DFT results

[DSH+SOC] C8H5ClAs4 in P-1: calculated minimum vertical band gap = 2.600 eV
[PBEsol] ecandrewsite (zinc metatitanate), +1% uniaxial strain along [0001], other dimensions held: reciprocal of the direction-averaged inverse hole effective mass = 1.399 m0, E_strained − E_unstrained = 0.644 meV atom⁻¹, uniaxial stress σ (positive in tension) = 2.566 GPa
[r2SCAN] NaAu3HfTe4 in P-43m, #215: conduction-band effective mass = 0.14 m0
[MVS] VZrPt2S8 in P3m1, #156, at 1.5 GPa: average DOS within approximately ±0.4 eV of the Fermi level = 0.259 states/eV per atom, spin polarisation of the electronic states near the Fermi level = 72.17 %, maximum site-projected spin moment = 1.298 μB
[HSE06+D3(BJ)] C34H20F4O2 in P-1, #2, at 3 GPa: V/N = 8.6 Å³/atom [expt.: C34H20F4O2 (P-1) at ambient pressure: volume = 10.09 Å³/atom (93 K, diffraction)]
[r2SCAN+D3(BJ)] HfSnSe4 in P-3m1, #164, +2% biaxial strain in the (0001) plane: a = 3.860 Å, c-axis lattice parameter = 12.30 Å, density = 6.413 g/cm³, mean nearest-neighbour (NN) spacing = 2.705 Å, shortest Sn–neighbor distance in the first coordination shell = 2.722 Å, distance from tin to the furthest atom in its first coordination sphere = 2.722 Å
[vdW-DF-C09] ordered Ta0.5Nb0.5Pt7 in P-1, #2: average DOS within approximately ±0.4 eV of the Fermi level = 0.819 states/eV per atom
[PET-OMAD-S (machine-learned potential)] Ru5RhPt2 in P3m1, #156: G_H = 124.6 GPa, Hill Young's modulus E_H = 328.9 GPa, elastic tensor component C11 = 527.1 GPa, elastic tensor component C12 = 193.3 GPa, elastic tensor component C13 = 195.9 GPa, elastic tensor component C33 = 511.9 GPa
[PBEsol] TiTaFeNi in F-43m: elastic tensor component C12 = 202.5 GPa, elastic tensor component C44 = 61.25 GPa, maximum site-projected spin moment = 0.438 μB, ν_H = 0.428, longitudinal wave velocity of the polycrystalline aggregate = 4.872 km s⁻¹, shear sound speed (polycrystalline) = 1.732 km s⁻¹
[r2SCAN] Nb3MoC4 in I4/mmm, #139, on the lattice of Zr3MoC4: B_0 = 197 GPa
[HSE06] RuCu4Al2 in I4mm, #107 (remark: doubtful: it includes the strain energy of another functional's geometry): formation energy per atom = 0.13 eV atom⁻¹
[vdW-DF3-opt2] wurtzite-derived Zn2PN3 (remark: doubtful: it includes the strain energy of another functional's geometry): formation energy per atom = -0.49 eV atom⁻¹
[r2SCAN] YIn3N4 in Pm-3m, #221, on the lattice of ScIn3N4: B_0 = 233 GPa
[PBEsol] ScMnPd2 in P4/mmm, #123: magnetization M = 0.96 Bohr magnetons per atom
[BEEF-vdW] SrAuAl2Ge in I4mm: V/N = 21.6 Å³/atom
[r2SCAN] MnCoAl2 in P4/mmm, #123 (remark: doubtful): V/N = 12.5 Å³/atom
[r2SCAN] BaAgNiAl5 in C2/c: density = 4.685 g/cm³, mean nearest-neighbour (NN) spacing = 2.548 Å, a = 8.447 Å, b-axis lattice constant = 10.21 Å, c-axis lattice parameter = 8.357 Å, conventional-cell β = 120.3 °
[r2SCAN] CaMg5Ga2 in Immm: density = 2.744 g/cm³, mean nearest-neighbour (NN) spacing = 2.815 Å, a = 4.126 Å, b-axis lattice constant = 8.377 Å, c-axis lattice parameter = 10.54 Å, ⟨d⟩ from the Ca site to its 4 NNs = 3.210 Å
[r2SCAN] Ca2BiInS5 in Cmc21, #36, at 6 GPa: reciprocal of the direction-averaged inverse hole effective mass = 0.649 m0
[vdW-DF3-opt1] Sc5Ag4In in P4/mmm, #123: formation energy per atom = -0.37 eV atom⁻¹
[HSE06] CsCl-type TiAu, at 2.5 GPa: average DOS within approximately ±0.2 eV of the Fermi level = 0.482 states/eV per atom, spin polarisation of the electronic states near the Fermi level = 13.69 %, maximum site-projected spin moment = 0.983 μB [expt.: TiAu (orthorhombic Pmma) at ambient pressure: ordered moment = 0.15 μB (for Ti, neutron diffraction)]
[MACE-MPA-0 (machine-learned potential)] LiBaAgHfS4 in P-42c, #112: V/N = 25.0 Å³/atom
[r2SCAN] Hf2TiIrO8 in C2/m, -4.5% biaxial strain in the (001) plane, other dimensions held: mean nearest-neighbour (NN) spacing = 1.941 Å, shortest Ir–neighbor distance in the first coordination shell = 1.931 Å, distance from iridium to the furthest atom in its first coordination sphere = 2.001 Å
[r2SCAN] ordered TiGe0.5Si0.5O4 in I-4, #82, on the lattice of Hf2GeSiO8 (remark: doubtful): reciprocal of the direction-averaged inverse hole effective mass = 1.788 m0
[PBEsol] Y2Mn3FeSi4 in P-4m2, #115, +3% shear strain between [001] and [110]: magnetization M = 0.60 Bohr magnetons per atom
[PBEsol] Cu2CoS3 in Pmmn, +0.5% uniaxial strain along [001]: average DOS within approximately ±0.4 eV of the Fermi level = 0.667 states/eV per atom, E_strained − E_unstrained = 0.063 meV atom⁻¹, uniaxial stress σ (positive in tension) = 0.110 GPa
[LDA] Sr2Pt4Si3 in I-4m2, -2% biaxial strain in the (100) plane: average DOS within approximately ±0.2 eV of the Fermi level = 0.614 states/eV per atom
[r2SCAN] RuO2 in P42/mnm, -2% biaxial strain in the (001) plane: V/N = 10.2 Å³/atom [expt.: unstrained RuO2 (P42/mnm): volume = 10.45 Å³/atom (diffraction)]
[rev-vdW-DF2] Ga2B2N3As in R3m, #160: V/N = 10.8 Å³/atom
[HISS] TiCu2Al in P4/mmm, #123: calculated E_gap = 0.00 eV
[PET-OMAD-S (machine-learned potential)] BaIrO2 in Cmcm, #63, +2% biaxial strain in the (010) plane: E_strained − E_unstrained = 6.021 meV atom⁻¹, half-trace of the in-plane stress tensor (compression negative) = 2.701 GPa
[EAM (force field)] FePtPdNi in Pmm2, #25, -3.6% biaxial strain in the (100) plane, other dimensions held: E_strained − E_unstrained = 47.17 meV atom⁻¹, half-trace of the in-plane stress tensor (compression negative) = -17.83 GPa